Calculated properties

Q: What does PET-OMat-S (machine-learned potential) give for ordered Sn0.1Si0.4Ge0.5 (No. 82) (-0.8% strain applied along the [001] axis)?
A: The energy relative to the unstrained cell is 0.428 meV/atom and the uniaxial stress, positive in tension is -0.715 GPa.

When unstrained SiO2 (P42/mnm) is measured, the optical gap is 8.75 eV (single crystal, 290 K, optical absorption threshold).
Task: estimate the GW (G0W0@PBE) result for stishovite (SiO2) (under uniaxial strain of +2.4% in the [110] direction, other dimensions fixed).
Answer: calculated band gap 7.41 eV

Q: What does GGA-PBE give for ordered Sc0.8Ga0.2N (No. 12) (biaxially strained by -1% in the (100) plane)?
A: The hole mass (harmonic mean over directions) is 0.443 m_e, the energy relative to the unstrained cell is 3.192 meV/atom and the mean in-plane stress, positive in tension is -4.424 GPa.

Experiment gives In2CdO4 (Fd-3m) a volume of 13.75 Å³/atom (diffraction).
Q: What does WC give for spinel In2CdO4 (No. 227)?
A: The volume is 14.2 Å³/atom.

Task: estimate the WC result for Pt4GeSi3 (Pm) (-1% uniaxial strain along [010]).
Answer: density of states within about 0.2 eV of the Fermi level 0.232 states/eV per atom

Q: What does GGA-PBEsol give for ScTaO4 (scandium tantalum oxide) (No. 7) ((010) in-plane biaxial strain of +2%, no out-of-plane cell relaxation)?
A: The calculated band gap is 2.88 eV.

As measured, TiPbO3 (P4mm) has a volume of 12.63 Å³/atom (diffraction).
Q: What does GGA-PBEsol give for tetragonal perovskite TiPbO3?
A: The volume is 12.6 Å³/atom.

Q: What does MACE-MPA-0 (machine-learned potential) give for Hf3Cr3C4 (hafnium chromium carbide) (No. 156)?
A: The volume is 12.4 Å³/atom.

Q: What does MS2 give for fluorite-type Al2Pt?
A: The density of states within about 0.2 eV of the Fermi level is 0.388 states/eV per atom and the mean Fermi velocity is 10.12 10⁵ m/s.

Q: What does GGA-PBEsol give for K3BiCl6 (potassium bismuth chloride) (No. 225)?
A: The hole mass (harmonic mean over directions) is 1.478 m_e.

Q: What does LDA give for AlCuC2O6 (No. 148)?
A: The lattice constant a is 4.537 Å, the lattice constant c is 14.47 Å, the density is 4.064 g/cm³ and the mean distance to the nearest neighbour is 1.437 Å.

Task: estimate the r²SCAN result for CaPbZr2O6 (calcium lead zirconium oxide) (No. 123).
Answer: formation energy -3.03 eV/atom

In experiments on CaF2 (Fm-3m), the smallest direct gap is 12.1 eV (far-UV reflectance).
Q: What does PBE0@PBE give for CaF2 (calcium fluoride) (No. 123)?
A: The calculated smallest direct gap is 9.218 eV.

Task: estimate the HSE06 result for V2Te3 (R-3) (+2% biaxial strain in the (0001) plane).
Answer: largest spin moment on one atom 2.467 μB

As measured, SeBr (Aea2) has a = 14.069, b = 6.744, c = 5.309 Å (diffraction, on the paper's own axes).
Q: What does rev-vdW-DF2 give for SeBr (No. 41) (8 GPa) (remark: doubtful)?
A: The lattice constant c is 4.522 Å.

Task: estimate the r²SCAN result for PdPt3Ge2Si2 (No. 6).
Answer: formation energy -0.56 eV/atom

Task: estimate the GGA-PBE result for AuCu3-type Sn3Y (No. 221).
Answer: bulk modulus 53 GPa

Q: What does GGA-PBEsol give for ordered Ge0.125Si0.875 (No. 6) (at the lattice parameters of SnSi7)?
A: The elastic Debye temperature is 553.7 K.

Q: What does GGA-PBEsol give for Ti3VSi2Ge2 (No. 6) (biaxially strained by -2.4% in the (010) plane)?
A: The volume is 14.3 Å³/atom.

Q: What does GGA-PBEsol give for CsSnI2Br perovskite (P4/mmm) (+1% uniaxial strain along [100])?
A: The uniaxial stress, positive in tension is 0.431 GPa.

Q: What does GGA-PBEsol give for Sc2Cl3Br3 (Pm) (remark: doubtful)?
A: The hole mass (harmonic mean over directions) is 0.737 m_e.

Task: estimate the rev-vdW-DF2 result for MgZnO2 (P3m1) (remark: doubtful: it includes the strain energy of another functional's geometry).
Answer: formation energy -2.23 eV/atom

Q: What does r²SCAN give for ε-HfH2 (No. 139)?
A: The density of states within about 0.2 eV of the Fermi level is 0.171 states/eV per atom and the mean Fermi velocity is 5.031 10⁵ m/s.

Task: estimate the GGA-PBE result for Co2CO (No. 187).
Answer: magnetic moment 0.52 μB/atom